- monoclinic titanium(IV) bromide: r2SCAN+rVV10 K0 8 GPa
- V7Ga (Im-3m): DFT (r2SCAN) maximum local moment m_max 1.23 Bohr magnetons, saturation magnetization 0.00 T, abs((N_↑ − N_↓)/(N_↑ + N_↓)) at EF 0.00 %, energy gain of the FM state over the most stable alternative spin configuration -28.4 meV per magnetic atom
- orthorhombic perovskite copper(II) selenite: DFT (r2SCAN) average volume per atom 11.8 A^3/atom; vs measured: CuSeO3 (P-1): volume 13.20 Å³/atom (diffraction)
- CuZn2GaTe4 (I-42m), (102) surface: the study of adsorption in HSE06 (starting from r2SCAN's structures) (remark: at this coverage) adsorption energy E_ads of H at the HSE06 level 0.69 eV
- monoclinic AsCd2Ge2P3 (C2), substitutional gallium on the germanium site (Ga_Ge): a hydrogen-like model (on r2SCAN's band mass) (remark: a hydrogen-like estimate) acceptor level above the VBM 0.02 eV, deepest defect transition level, from the nearer of the VBM and CBM 0.02 eV
- hexagonal BCa3O3P (P63/mmc), neutral oxygen vacancy (V_O): DFT (r2SCAN) change in net spin moment caused by a single vacancy 0.00 Bohr magnetons
- tetragonal germanium ditelluride (GeTe2) (I-42d), (100)-oriented surface: r2SCAN+rVV10 surface energy 0.39 J/m^2
- orthorhombic AgSe3Y4 (Cmmm): r2SCAN+rVV10 (remark: another defect is cheaper) formation energy of the most stable exchange antisite pair 5.40 eV
- tetragonal Au5Co4 (I4/mmm): DFT (r2SCAN) E_form 0.19 eV atom⁻¹
- tetragonal BeHg4Se5 (I-4), hydrogen interstitial (H_i): the study of a defect (r2SCAN+rVV10, against HSE06's band edges) defect formation energy E_f (EF at midgap, most favorable chemical potentials) 0.93 eV
- SrBi2 (P21/m): r2SCAN+rVV10 shear modulus 20 GPa, modulus of elasticity in tension 49 GPa
- rhombohedral HfO12Rb2W3 (R-3m): DFT (r2SCAN) E_form -2.60 eV atom⁻¹